At the GGA-PBEsol level, Cu5Zn2O7 (space group #12) shows a density of states within about 0.4 eV of the Fermi level of 0.630 states/eV per atom, a spin polarisation near the Fermi level of -1.16 % and a largest spin moment on one atom of 0.180 μB.
At the PET-MAD-S 1.6 (machine-learned potential) level, Ga3AlAs2Bi2 (space group #6) (under biaxial strain of +1% in the (001) plane) shows a volume of 27.7 Å³ per atom.
At the GGA-PBEsol level, MnSe (space group Cmc21) (-2% uniaxial strain along [010]) shows a volume of 22.9 Å³ per atom. As measured, unstrained MnSe (P63mc) has a volume of 24.70 Å³/atom (diffraction).
At the PET-OMAD-S (machine-learned potential) level, ZnPb4Se4S4 (space group #160) shows an elastic constant C44 of 7.18 GPa.
According to MS2, TiScO3 (space group #161) has a density of states within about 0.2 eV of the Fermi level of 0.171 states/eV per atom, a spin polarisation near the Fermi level of 93.87 % and a largest spin moment on one atom of 0.770 μB.
According to r²SCAN, a two-dimensional (2D) nanosheet of MoSe2 has a computed band gap of 1.67 eV.
At the SevenNet-l3i5 (machine-learned potential) level, MnO2 (space group P42nm) (-3% biaxial strain in the (001) plane) shows a volume of 9.4 Å³ per atom. In the lab, unstrained MnO2 (P42/mnm) shows a volume of 9.21 Å³/atom (diffraction).
At the GGA-PBE level, K4GeCS6 (space group #189) shows a shear modulus (Hill average) of 6.92 GPa, a Young's modulus (Hill average) of 18.39 GPa, a Poisson's ratio (Hill average) of 0.329, a longitudinal speed of sound in a polycrystal of 3.645 km/s and a transverse speed of sound in a polycrystal of 1.839 km/s.
According to MACE-MPA-0 (machine-learned potential), CaMnSO2 (space group #123) (at 2 GPa) has a volume of 14.3 Å³ per atom.
At the PET-OMat-S (machine-learned potential) level, BaPd2Bi2 (space group #123) shows a lowest optical phonon at the zone centre (negative if imaginary) of 11.85 cm⁻¹.
At the GGA-PBE level, MgZnSSe (space group #156) shows a static dielectric constant of 8.8.
At the GGA-PBE level, AlCu (space group R-3m) shows a density of states within about 0.2 eV of the Fermi level of 0.351 states/eV per atom.
At the LDA level, LaYO3 (space group P3m1) (-1.5% biaxial strain in the (10-10) plane) shows a lowest optical phonon at the zone centre (negative if imaginary) of 127.5 cm⁻¹.
According to MACE-MPA-0 (machine-learned potential), Pb3HfZr2O9 (space group #65) has a volume of 14.8 Å³ per atom.
According to PBE+D3(BJ), BiSbI6 (space group R3) has a formation energy of -0.73 eV per atom.
At the HSE06@PBE level, a two-dimensional (2D) nanosheet of ordered Hf0.5Zr0.5O2 (-1% in-plane uniaxial strain perpendicular to the shortest lattice vector) shows an ionization energy of 9.10 eV.
According to GLLB-SC, CdZn3Se4 (space group Pmm2) (+3.6% biaxial strain in the (100) plane) has an electron effective mass of 0.10 electron masses.
At the r²SCAN level, Pd4ZnPb (space group P-6m2) (on the lattice of Ni4ZnPb) shows a density of states within about 0.2 eV of the Fermi level of 0.306 states/eV per atom.
According to optB88-vdW, TiSn2Te6 (space group #164) has a formation energy of -0.31 eV per atom.
According to r²SCAN, HgIn2Se4 (space group #82) (remark: without LO-TO splitting) has a highest zone-center phonon of 214 cm⁻¹.
According to PBE+U, Sr3NdV4O12 (space group #8) has a lattice constant a of 7.933 Å, a lattice constant b of 7.778 Å, a lattice constant c of 7.795 Å and a β of the conventional cell of 90.20 °.
According to GGA-PBEsol, a two-dimensional (2D) nanosheet of GaSbSe2Te has a work function of 5.30 eV.
At the GGA-PBE level, InSc3N4 (space group P-6m2) shows an electron effective mass of 0.24 electron masses.
According to SevenNet-0 (machine-learned potential), Ge6Si5C (space group #156) has a volume of 20.3 Å³ per atom.